First-principles data

DFT-PBEsol run on cubic HfBa₆O₈ [Fm3̄m] finished: theoretical smallest direct gap = 2.559 eV
DD-r2SCANH run on BeCd2S2Se [Imm2] finished: theoretical smallest direct gap = 2.787 eV
DFT-HSE06 run on triclinic GaAg₂BSSe₃ [P1], (001)-plane biaxial strain: +2% finished: theoretical smallest direct gap = 2.139 eV
r2SCANh run on Mg2HgN2 [C2/m] finished: theoretical smallest direct gap = 2.505 eV
DFT-r2SCAN run on MgGeN2 [P3m1], -3% uniaxial strain along [0001], other dimensions held finished: theoretical smallest direct gap = 0.689 eV; vs measured: MgGeN2 (Pna21): band gap = 4.28 eV (film, optical transmittance)
DFT (LDA) run on monoclinic Nb₂Ba₂O₇ [C2/m], at 12 gigapascals finished: theoretical smallest direct gap = 2.473 eV
DFT-HSE06 run on LiTaTe2 [P63/mmc] finished: theoretical smallest direct gap = 1.242 eV
DFT-HSE06 run on rhombohedral Cd₂Li₂PAs [R3m], using the Li₂Cd₂PSb cell parameters finished: theoretical smallest direct gap = 0.617 eV
DFT (LDA) run on trigonal SnAgCsCl₆ [P312], +2.25% [112̄0]/[11̄00] shear strain finished: theoretical smallest direct gap = 1.419 eV
TASK run on SnZn4S5 [Imm2] finished: theoretical smallest direct gap = 1.987 eV
SG4 run on trigonal boron monosulfide [P3̄m1] finished: theoretical smallest direct gap = 3.186 eV
DFT-r2SCAN run on orthorhombic Ag₂RbF₃ [Immm] finished: theoretical smallest direct gap = 1.800 eV
MN15 run on monoclinic GaAl₃Fe₂ [C2] finished: theoretical smallest direct gap = 2.700 eV
DFT-HSE06 run on CsNa2YCl6 [R3] finished: theoretical smallest direct gap = 6.681 eV
r2SCAN0 run on Be2Zn3S4Se [I-4m2], +1.2% shear strain between [100] and [001] finished: theoretical smallest direct gap = 4.891 eV
DFT-HSE06 run on IrAsS [Pca21] finished: theoretical smallest direct gap = 3.041 eV
HSE06+D3(BJ) run on alpha-mercuric sulfide, (0001)-plane biaxial strain: +2% finished: theoretical smallest direct gap = 2.301 eV, energy relative to the unstrained cell = 2.009 meV/atom, mean in-plane stress, positive in tension = 0.779 GPa; vs measured: unstrained HgS (red HgS, P3121): band gap = 2.1 eV
DD-RSH-CAM run on hexagonal gallium(III) phosphide, biaxially strained by -2.25% in the (112̄0) plane, cell otherwise fixed finished: theoretical smallest direct gap = 2.154 eV; vs measured: GaP (P63mc): band gap = 2.19 eV (nanostructure, film, 10 K, photoluminescence excitation)
DFT-HSE06 run on cubic PtTiSi [F4̄3m], (110)-plane biaxial strain: +2% finished: theoretical smallest direct gap = 2.355 eV
DFT-HSE06 run on monoclinic Y₂CaS₃O [Cm] finished: theoretical smallest direct gap = 3.589 eV, hole mass (harmonic mean over directions) = 0.979 m_e, shear modulus (Hill average) = 38.24 GPa, Young's modulus (Hill average) = 95.12 GPa, Poisson's ratio (Hill average) = 0.244, longitudinal speed of sound in a polycrystal = 5.739 km/s
MS2 run on rhombohedral PtN₂O₂ [R3̄m], at 3 gigapascals finished: theoretical smallest direct gap = 2.729 eV
GW (G₀W₀@r2SCAN) run on rhombohedral SbInF₆ [R3̄], using the SbRhF₆ cell parameters finished: theoretical smallest direct gap = 5.917 eV
DD-RSH-CAM run on MgGeTeO6 [P312] finished: theoretical smallest direct gap = 6.790 eV
DFT-HSE06 run on orthorhombic GaIn₃Sb₄ [Amm2] finished: theoretical smallest direct gap = 0.165 eV